Simulation summary

r²SCAN predicts that MnCoPtAl in F-43m, #216 has a log moment slope with log volume of 0.40 and a hydrostatic bulk modulus of 185 GPa.
r2SCAN+U predicts that Cu2Fe5(PO4)6 in P-1, #2 has a log moment slope with log volume of 0.05 and a hydrostatic bulk modulus of 116 GPa.
r2SCAN+U gives NdNiO2 in P4/mmm (remark: 4f moments left out) a log moment slope with log volume of 0.34 and a hydrostatic bulk modulus of 161 GPa.
r²SCAN predicts that Fe6Al2B in P-62m, #189 has a log moment slope with log volume of 0.67 and a hydrostatic bulk modulus of 149 GPa.
r²SCAN gives FePt in Pmma a log moment slope with log volume of 0.35 and a hydrostatic bulk modulus of 211 GPa. Measurements on FePt (P4/mmm) find a bulk modulus of 208.1 GPa (293 K, electromagnetic acoustic resonance).
r²SCAN gives titanium in Fmmm, #69 a log moment slope with log volume of 2.34 and a hydrostatic bulk modulus of 91.1 GPa. In the lab, Ti (α (hcp), P63/mmc) shows a bulk modulus of 108.4 GPa (293 K).
r²SCAN gives Fe5Ir in Cmmm, #65 a log moment slope with log volume of 0.56 and a hydrostatic bulk modulus of 198 GPa.
r²SCAN predicts that Fe3Ni3Si2 in Pmmm has a log moment slope with log volume of 0.99 and a hydrostatic bulk modulus of 199 GPa.
r²SCAN gives Ho2Ti3Si4 in P41212, #92 (remark: 4f moments left out) a log moment slope with log volume of 4.77 and a hydrostatic bulk modulus of 120 GPa.
r²SCAN gives MnNiAl2 in P4/mmm, #123 a log moment slope with log volume of 1.38 and a hydrostatic bulk modulus of 125 GPa.
r²SCAN gives Ni9RuGa2 in P4/mmm, #123 a log moment slope with log volume of 1.36 and a hydrostatic bulk modulus of 207 GPa.
r²SCAN predicts that ScZrTi in P-3m1 has a log moment slope with log volume of 0.49 and a hydrostatic bulk modulus of 82.6 GPa.
r²SCAN gives Ho5Co2Bi in I4/mcm, #140 (remark: 4f moments left out) a log moment slope with log volume of 2.61 and a hydrostatic bulk modulus of 57.0 GPa.
r²SCAN gives La2YMg5 in I4/mmm, #139 a log moment slope with log volume of 3.17 and a hydrostatic bulk modulus of 36.4 GPa.
r²SCAN predicts that CaBi2RuO8 in P2/m, #10 has a log moment slope with log volume of 1.09 and a hydrostatic bulk modulus of 131 GPa.
r²SCAN predicts that Ni2InSe2S in Cc has a log moment slope with log volume of 1.00 and a hydrostatic bulk modulus of 62.1 GPa.